Calculated properties

compound	space group	theory	atomic volume [Å³ per atom]	experiment
PtNiSi2	#11	r2SCAN	13.5	-
RbAlF4	P4/mmm	r2SCAN	14.0	volume = 14.07 Å³/atom (diffraction)
Fe2Cs6O5	#12	r²SCAN+U+rVV10	25.1	-
AlNaO2	#33	r2SCAN	12.3	-
CaNi2F6	P-31m	r²SCAN+U	12.7	-
Tl2MnF5·H2O	#63	r²SCAN+U+rVV10	13.8	-
SrMgB2O5	P21/c	r2SCAN	11.2	-
MnNaRb2F6	#139	r²SCAN+U	15.0	volume = 15.15 Å³/atom (diffraction)
ZrSrSe3	#62	r²SCAN+rVV10	25.8	-
SrVAs2O8	#12	r²SCAN+U	13.5	-
Cr2AlC	R-3m	r2SCAN	11.9	-
VCr2S4	#12	r2SCAN	16.8	-
HgRb2F4	#139	r2SCAN	20.6	-
Ag2Al2SeS3	C2	r2SCAN	22.0	-
LaAgOTe	P4/nmm	r2SCAN	22.4	-
double perovskite NbYbBa2O6	-	r2SCAN	14.8	-
MnS2O8	#12	r²SCAN+U+rVV10	12.3	-
TiTaO4	Cmm2	r²SCAN+U	11.4	-
InNb2C MAX phase	#194	r2SCAN	15.8	-
LiHF2	#166	r2SCAN	8.3	-
samsonite (MnAg4Sb2S6)	-	r2SCAN	21.7	volume = 21.57 Å³/atom (300 K, diffraction)
cubic GeV4S8	-	r2SCAN	18.1	-
RhIn7GeO8	#216	r2SCAN	15.3	-
CuBaF6	#166	r2SCAN	13.7	-
Li4NCl	#166	r2SCAN	12.5	-
FeK2P2O7	#113	r²SCAN+U	15.1	-
MgBF5	#15	r2SCAN	11.6	-
HfFeCl6	#15	r²SCAN+U+rVV10	24.8	HfFeCl6 (P-31c): volume = 25.10 Å³/atom (diffraction)
CuCrTeO6	P42nm	r2SCAN	10.3	-
CmCl3	#176	r2SCAN	25.2	-
ZnF3	#167	r2SCAN	11.9	-
LaBa2SbO6	#148	r2SCAN	16.2	-